Computed values

trigonal CoPd in P3m1, no. 156 / PBEsol / density of states N(E) averaged over approximately E_F ± 0.2 eV: 0.928 states/eV per atom / average v_F: 3.522 10⁵ m/s / degree of spin polarisation around E_F: -57.04 % / highest spin moment of any atom: 1.807 μB / magnetocrystalline anisotropy K per atom (K > 0 for an easy axis): 0.089 meV per atom / K_MCA (> 0 for an easy axis): 1.129 MJ/m³ [experimental value: CoPd (phase not stated): ordered moment 1.97 μB (for Co, neutron diffraction)]
hcp Ru in P6_3/mmc, no. 194 / MACE-MPA-0 (machine-learned potential) / atomic volume: 13.9 Å³/atom [experimental value: volume 13.55 Å³/atom (diffraction)]
trigonal BaZrV2O8 in P-3m1, no. 164 / MS2 / calculated minimum direct band gap: 3.343 eV
Cs2Cu2Cd2Se3S in Cm, +0.75% uniaxial strain along [100] / HSE06 / calculated energy gap: 2.81 eV
orthorhombic InAlTe2 in Pnma, no. 62 / TM / spectral reflectance at 589 nm: 49.80 % / refractive index at 589 nm: 3.398 / k (589 nm): 2.781 / refractive index at 193 nm: 1.033 / k (193 nm): 2.366
P2Te3 in C2/m / r2SCAN (remark: doubtful: it includes the strain energy of another functional's geometry) / E_form: 0.20 eV/atom
Ni5InSn2 in R3m, at 2 GPa / PBEsol / atomic volume: 14.4 Å³/atom
cubic K2HgF6 in Fm-3m, no. 225 / PET-MAD-S 1.6 (machine-learned potential) / wavenumber of the lowest-lying optical phonon at the Brillouin zone centre (negative if imaginary): 41.97 1/cm
Hf3TiS8, 2D sheet, isotropic in-plane strain of -1.5% / HSE06 / ionization energy: 6.73 eV
cubic MnAl in Pm-3m, no. 221, (001)-plane biaxial strain: +0.8% / LDA (VWN) / density of states N(E) averaged over approximately E_F ± 0.2 eV: 1.065 states/eV per atom / average v_F: 2.678 10⁵ m/s / degree of spin polarisation around E_F: -82.17 % / highest spin moment of any atom: 1.780 μB [experimental value: unstrained MnAl (τ, P4/mmm): ordered moment 1.94 μB (for Mn)]
anatase-type ZrO2 / PBEsol / E_form: -3.50 eV/atom [experimental value: ZrO2 (phase not stated): formation enthalpy -258.2 kcal/mol (298 K)]
rhombohedral RuCoSi4 in R-3m, no. 166, at 15 gigapascals / r2SCAN / a-axis length: 3.685 Å / unit cell dimension c: 39.07 Å / theoretical density: 5.904 g/cm³ / mean NN distance: 2.279 Å / d_min(Si–first shell): 2.195 Å / longest Si bond length in the first coordination shell: 2.617 Å
orthorhombic AlAg in Pmma, no. 51 / RPA@r2SCAN / E_form: -0.01 eV/atom
In4AlP3Bi2 in I-4m2 / vdW-DF2 / C44: 22.10 GPa / Poisson's ratio (Voigt–Reuss–Hill average): 0.294 / longitudinal sound velocity v_l (polycrystalline): 3.421 km/s / shear sound speed (polycrystalline): 1.847 km/s / Debye characteristic temperature from elastic data: 191.9 K
trigonal LaAuZnSb2 in P3m1, no. 156 / r2SCAN / theoretical density: 7.684 g/cm³ / mean NN distance: 2.787 Å / a-axis length: 4.607 Å / unit cell dimension c: 7.581 Å / Sb-site bond distance averaged over the first neighbor shell: 2.961 Å
rhombohedral LaYScAlO6 in R3, no. 146, (0001)-plane biaxial strain: +0.8% / PBEsol / calculated energy gap: 4.34 eV